First-principles data

## strontium cadmium silicide SrCd<sub>2</sub>Si<sub>2</sub> (space group P-3m1, no. 164)
DFT (PBE) results
volume: 26 Å^3/atom

## Au-Pb compound Au<sub>3</sub>Pb (space group Pm-3m, no. 221)
vdW-DF results
volume: 22 Å^3/atom

## lonsdaleite (C) (space group P6<sub>3</sub>/mmc, no. 194)
DFT (PBE) results
volume: 6 Å^3/atom
experiment: volume = 5.56 Å³/atom (diffraction)

## tantalum aluminum boride Ta<sub>2</sub>AlB<sub>6</sub> (space group R-3m, no. 166)
DFT (PBE) results
volume: 9 Å^3/atom

## L12 AlZr<sub>3</sub>
DFT (PBE) results
volume: 21 Å^3/atom
experiment: volume = 21.18 Å³/atom (diffraction)

## AlH3 (space group R-3c)
DFT (PBE) results
volume: 9 Å^3/atom
experiment: AlH3 (Pnnm): volume = 9.52 Å³/atom (293 K, diffraction)

## W (space group P6/mmm, no. 191)
DFT (PBEsol) results
volume: 16 Å^3/atom
experiment: W (Im-3m): volume = 15.85 Å³/atom (diffraction)

## zinc-blende CdTe (space group F-43m, no. 216), -1% (110) biaxial strain
r²SCAN+D4 results
volume: 34 Å^3/atom
experiment: unstrained CdTe (F-43m): volume = 34.01 Å³/atom (diffraction)

## zirconium sulfide ZrS (space group P4/nmm, no. 129)
DFT (PBE) results
volume: 18 Å^3/atom
experiment: volume = 19.88 Å³/atom (diffraction)

## B1 CdO, +0.75% (111) biaxial strain
PBE+D3(BJ) results
volume: 14 Å^3/atom
experiment: unstrained CdO (Fm-3m): volume = 12.95 Å³/atom (diffraction)

## antiperovskite La3InN (space group Pm-3m)
DFT (PBEsol) results
volume: 26 Å^3/atom
experiment: volume = 26.96 Å³/atom (diffraction)

## Nb-V compound NbV (space group Pm-3m, no. 221)
DFT (PBEsol) results
volume: 15 Å^3/atom